With DFT (PBEsol), we obtain for TiWAlC (P-6m2) a volume of 13 Å³/atom.
Measurements on Ag2Te (P21/c) find a band gap of 0.06 eV. Calculations on Ag₂Te (silver(I) telluride) (Cmcm) with OFR2 yield a calculated band gap of 0.3 eV.
With TASK, we obtain for CaGe₂Te₃ (Immm) (remark: doubtful) a hole mass (harmonic mean over directions) of 0.146 m_e.
Calculations on Hf₅Ga₂C₃ (R3̄m) (+1.6% (101̄0) biaxial strain) with r2SCAN meta-GGA yield a strain normal to the (10-10) plane of -0.700 %.
Calculations on VSe₂ (vanadium(IV) selenide) (P4₂/mnm) with DFT (PBEsol) yield a density of states within about 0.2 eV of the Fermi level of 0.862 states/eV per atom, a spin polarisation near the Fermi level of 16.67 % and a largest spin moment on one atom of 0.257 μB.
Calculations on Sr₂Ca₂Ga₃GeN₄ (Pm) with DFT-LDA (remark: doubtful: it includes the strain energy of another functional's geometry) yield a formation energy of -1.1 eV/atom.
Calculations on W₂MoCo₂Si₄ (P3m1) with SCAN yield a density of states within about 0.2 eV of the Fermi level of 0.295 states/eV per atom.
Calculations on SrTaSbO₆ (P312) with r2SCAN meta-GGA yield a formation energy of -2.7 eV/atom.